Simulation summary

We ran CHGNet 0.3.0 (machine-learned potential) on tetrataenite (NiFe) (+1.5% uniaxial deformation along [001], cell otherwise fixed) (remark: without LO-TO splitting) and found that its highest-frequency Γ mode without LO–TO splitting is 183 cm⁻¹.

We ran MACE-MPA-0 (machine-learned potential) on cubic perovskite lead hafnate (remark: without LO-TO splitting) and found that its highest-frequency Γ mode without LO–TO splitting is 529 cm⁻¹.

We ran PET-MAD-S 1.6 (machine-learned potential) on TiV [R-3m] (remark: without LO-TO splitting) and found that its highest-frequency Γ mode without LO–TO splitting is 245 cm⁻¹.

We ran DFT-PBEsol on GeTiO3 [Pm-3m] (remark: without LO-TO splitting) and found that its highest-frequency Γ mode without LO–TO splitting is 579 cm⁻¹.

When ordered W0.5Mo0.5O3 [Pmm2] is calculated with SevenNet-l3i5 (machine-learned potential) (remark: without LO-TO splitting), the highest-frequency Γ mode without LO–TO splitting is 925 cm⁻¹.

We ran DFT-PBEsol on CsCl-type PdLi [Pm-3m] (-1% biaxial strain in the (001) plane) (remark: without LO-TO splitting) and found that its highest-frequency Γ mode without LO–TO splitting is 406 cm⁻¹.

When Nb3CrC2 [Cm] is calculated with PET-OMat-S (machine-learned potential) (remark: without LO-TO splitting), the highest-frequency Γ mode without LO–TO splitting is 706 cm⁻¹.

We ran SevenNet-0 (machine-learned potential) on In5GaN4As2 [P31m] (remark: without LO-TO splitting) and found that its highest-frequency Γ mode without LO–TO splitting is 439 cm⁻¹.

We ran MACE-MPA-0 (machine-learned potential) on Fe2CoNi [P3m1] (remark: without LO-TO splitting) and found that its highest-frequency Γ mode without LO–TO splitting is 231 cm⁻¹.

When hieratite (potassium fluorosilicate) (ε_[001] = -0.8%, uniaxial) is calculated with DFT-PBE (remark: without LO-TO splitting), the highest-frequency Γ mode without LO–TO splitting is 701 cm⁻¹. Experiment gives unstrained K2SiF6 (cubic, Fm-3m) a highest zone-centre phonon of 722 cm⁻¹ (powder, infrared and INS).

When Al3P2As [P3m1] (+0.8% biaxial strain in the (0001) plane) is calculated with DFT-PBE (remark: without LO-TO splitting), the highest-frequency Γ mode without LO–TO splitting is 423 cm⁻¹.

We ran DFT-PBEsol on Al3C2Si [P63/mmc] (remark: without LO-TO splitting) and found that its highest-frequency Γ mode without LO–TO splitting is 670 cm⁻¹.

When ordered In0.25Ga0.75As [Amm2] (+1.5% equibiaxial strain in (001)) is calculated with SevenNet-0 (machine-learned potential) (remark: without LO-TO splitting), the highest-frequency Γ mode without LO–TO splitting is 214 cm⁻¹.

We ran DFT (LDA) on Cu2InScO4 [P2/m] (remark: without LO-TO splitting) and found that its highest-frequency Γ mode without LO–TO splitting is 698 cm⁻¹.

We ran SevenNet-l3i5 (machine-learned potential) on Ta3Co3Ge2Si [P-6] (remark: without LO-TO splitting) and found that its highest-frequency Γ mode without LO–TO splitting is 381 cm⁻¹.

When ordered ZnSe0.5Te0.5 [R3m] (ε_[0001] = -2%, uniaxial) is calculated with RPBE (remark: without LO-TO splitting), the highest-frequency Γ mode without LO–TO splitting is 206 cm⁻¹.

We ran MACE-MPA-0 (machine-learned potential) on La2MoSbTe2 [P-4m2] (remark: without LO-TO splitting) and found that its highest-frequency Γ mode without LO–TO splitting is 130 cm⁻¹.

When TaV3C4 [Pm-3m] is calculated with DFT-PBE (remark: without LO-TO splitting), the highest-frequency Γ mode without LO–TO splitting is 724 cm⁻¹.

When Pd2SbHg [Fm-3m] is calculated with SevenNet-l3i5 (machine-learned potential) (remark: without LO-TO splitting), the highest-frequency Γ mode without LO–TO splitting is 113 cm⁻¹.

We ran MACE-MPA-0 (machine-learned potential) on CsCl-type CoSi [Pm-3m] (at 1.5 GPa) (remark: without LO-TO splitting) and found that its highest-frequency Γ mode without LO–TO splitting is 303 cm⁻¹. In the lab, CoSi (P213) at ambient pressure shows a highest zone-centre phonon of 420 cm⁻¹ (single crystal, infrared reflectivity).

We ran MACE-MPA-0 (machine-learned potential) on Ga3PSb2 [Imm2] (remark: without LO-TO splitting) and found that its highest-frequency Γ mode without LO–TO splitting is 337 cm⁻¹.

When Ge5Si [P-3m1] (-1% equibiaxial strain in (0001)) is calculated with DFT (LDA) (remark: doubtful: differences from other cells or methods may come from unequal k-meshes, smearings or other settings; without LO-TO splitting), the highest-frequency Γ mode without LO–TO splitting is 408 cm⁻¹.

We ran DFT-PBE on ZnO (zinc(II) oxide) [P42/mnm] (remark: without LO-TO splitting) and found that its highest-frequency Γ mode without LO–TO splitting is 550 cm⁻¹. When ZnO (P63mc) is measured, the highest zone-centre phonon is 552 cm⁻¹ (the silent B1 mode, at 10 K, by inelastic neutron scattering, on a single crystal).

We ran AM05 on Cs2Zn3N2Te [P6/mmm] (remark: without LO-TO splitting) and found that its highest-frequency Γ mode without LO–TO splitting is 797 cm⁻¹.